Within PBEsol, tetragonal Al4GaMn5 (P4/mmm, No. 123) is found to have a DOS near E_F (about ±0.2 eV) of 0.929 states/eV per atom, a spin polarization near the Fermi level of -79.01 % and a maximum atom-resolved spin moment of 1.852 μB.

cubic BiMg6SbN (F-43m, No. 216) (under biaxial strain of +3% in the (001) plane) was studied in LAK, where its DOS near E_F (about ±0.2 eV) equals 0.335 states/eV per atom.

cubic Rh2MnMg (Fm-3m, No. 225) (at the lattice parameters of MgTaRh2) was studied in PBEsol, where its DOS near E_F (about ±0.2 eV) equals 1.080 states/eV per atom, its average v_F equals 2.523 10⁵ m/s, its spin polarization near the Fermi level equals 57.10 %, its G_H equals 50.77 GPa, its VRH Young's modulus equals 130.6 GPa and its elastic stiffness c11 equals 139.5 GPa.

cubic PtRhMo4 (F-43m, No. 216) was studied in r2SCAN, where its DOS near E_F (about ±0.2 eV) equals 0.791 states/eV per atom.

Within r2SCAN, Pd3Cd (Pm-3m) (on the lattice of Pd3In) is found to have a DOS near E_F (about ±0.2 eV) of 0.942 states/eV per atom.

Within revTPSS, TiVGe4 (F222) is found to have a DOS near E_F (about ±0.2 eV) of 0.443 states/eV per atom.

Within WC, AuPb (P63/mmc) (on the lattice of AuSn) is found to have a DOS near E_F (about ±0.2 eV) of 0.301 states/eV per atom and an average v_F of 12.79 10⁵ m/s.

V3Mo3Sb2 (R32) was studied in HSE06, where its DOS near E_F (about ±0.2 eV) equals 0.418 states/eV per atom.

monoclinic V4W2NbTa2 (C2/m, No. 12) was studied in PBEsol, where its DOS near E_F (about ±0.2 eV) equals 1.257 states/eV per atom.

Within HSE06, rhombohedral AlCoSr2 (R3m, No. 160) (at the lattice parameters of Sr2PdAl) is found to have a DOS near E_F (about ±0.2 eV) of 0.733 states/eV per atom and an average v_F of 4.270 10⁵ m/s.

Within LDA, Ti2Mn2Co2GaAl (P-4m2) is found to have a DOS near E_F (about ±0.2 eV) of 1.065 states/eV per atom, a spin polarization near the Fermi level of -81.34 %, a G_H of 106.8 GPa, a VRH Young's modulus of 274.8 GPa, an elastic stiffness c11 of 363.0 GPa and an elastic stiffness c12 of 125.1 GPa.

Within LAK, LaNi2AsN (Cmcm) (+3% shear strain between [001] and [010]) is found to have a DOS near E_F (about ±0.2 eV) of 0.647 states/eV per atom.

orthorhombic RhV (Cmmm, No. 65) (under biaxial strain of -1% in the (001) plane) was studied in WC, where its DOS near E_F (about ±0.2 eV) equals 0.752 states/eV per atom and its average v_F equals 2.668 10⁵ m/s.

tetragonal PdB (I4_1/amd, No. 141) (at the lattice parameters of CoB) was studied in r2SCAN-L, where its DOS near E_F (about ±0.2 eV) equals 0.404 states/eV per atom.

Within r2SCAN, tetragonal Ta2Si (ditantalum silicide) (I4/mcm, No. 140) is found to have a DOS near E_F (about ±0.2 eV) of 0.499 states/eV per atom.

A15 IrCr3 was studied in PBEsol, where its DOS near E_F (about ±0.2 eV) equals 1.474 states/eV per atom.

Within r2SCAN, monoclinic MoHfTi2C4 (C2/m, No. 12) (at the lattice parameters of Ti2VMoC4) is found to have a DOS near E_F (about ±0.2 eV) of 0.291 states/eV per atom, a G_H of 247.5 GPa, a VRH Young's modulus of 612.1 GPa, a ν (Hill average) of 0.236, a longitudinal wave speed c_L in a polycrystal of 9.014 km/s and a v_t (polycrystal) of 5.295 km/s.

B19 PtV (pressure: 10 GPa) was studied in TPSS, where its DOS near E_F (about ±0.2 eV) equals 0.949 states/eV per atom and its average v_F equals 3.318 10⁵ m/s.

trigonal PdAg8 (P-3m1, No. 164) was studied in SG4, where its DOS near E_F (about ±0.2 eV) equals 0.295 states/eV per atom.

Within PBEsol, hexagonal InAu3Cu3Ag (P-6m2, No. 187) (pressure: 3 GPa) is found to have a DOS near E_F (about ±0.2 eV) of 0.233 states/eV per atom.

Within r2SCAN, tetragonal InPtSi (P4/nmm, No. 129) (+1.5% axial strain along [110] at fixed cross-section) is found to have a DOS near E_F (about ±0.2 eV) of 0.306 states/eV per atom, a total energy per atom referenced to zero strain of 2.331 meV/atom and a tension-positive uniaxial stress of 2.513 GPa.

Within HSE06, monoclinic HgCdSn2Te4 (P2/m, No. 10) is found to have a DOS near E_F (about ±0.2 eV) of 0.194 states/eV per atom.

rhombohedral Sc2SbTe (R-3m, No. 166) was studied in r2SCAN, where its DOS near E_F (about ±0.2 eV) equals 0.521 states/eV per atom, its average v_F equals 4.850 10⁵ m/s, its G_H equals 39.92 GPa, its VRH Young's modulus equals 99.84 GPa, its elastic stiffness c11 equals 117.6 GPa and its elastic stiffness c12 equals 36.09 GPa.

Ca2Cu3PdGe2P2 (C2) (+0.8% biaxial strain in the (001) plane) was studied in BEEF-vdW, where its DOS near E_F (about ±0.2 eV) equals 0.267 states/eV per atom.

ThCr2Si2-type Rh2BaAs2 (I4/mmm, No. 139) was studied in rev-vdW-DF2, where its DOS near E_F (about ±0.2 eV) equals 0.700 states/eV per atom.

orthorhombic AgMo (Pmma, No. 51) was studied in r2SCAN, where its DOS near E_F (about ±0.2 eV) equals 0.782 states/eV per atom and its average v_F equals 4.024 10⁵ m/s.

Within PBEsol, L10 PdCo is found to have a DOS near E_F (about ±0.2 eV) of 1.214 states/eV per atom, an average v_F of 3.198 10⁵ m/s, a spin polarization near the Fermi level of -75.92 % and a maximum atom-resolved spin moment of 1.856 μB. When Co0.5Pd0.5 (alloy, Fm-3m) is measured, the ordered moment is 1.97 μB (for Co, magnetic diffuse neutron scattering).

Within SCAN+rVV10, trigonal ZnMg2Sb2 (P3m1, No. 156) is found to have a DOS near E_F (about ±0.2 eV) of 0.076 states/eV per atom.

trigonal NbW2S5Te (P3m1, No. 156) was studied in LDA, where its DOS near E_F (about ±0.2 eV) equals 0.286 states/eV per atom.

Rh2AuGe (Fm-3m) was studied in HSE06, where its DOS near E_F (about ±0.2 eV) equals 0.245 states/eV per atom and its average v_F equals 7.110 10⁵ m/s.

Within LAK, CrFeCo4Al2 (R-3m) is found to have a DOS near E_F (about ±0.2 eV) of 0.576 states/eV per atom, a spin polarization near the Fermi level of -3.82 % and a maximum atom-resolved spin moment of 2.953 μB.

Within HSE06, tetragonal InRh6Ir (P4/mmm, No. 123) (-1.5% uniaxial deformation along [001]) is found to have a DOS near E_F (about ±0.2 eV) of 0.575 states/eV per atom.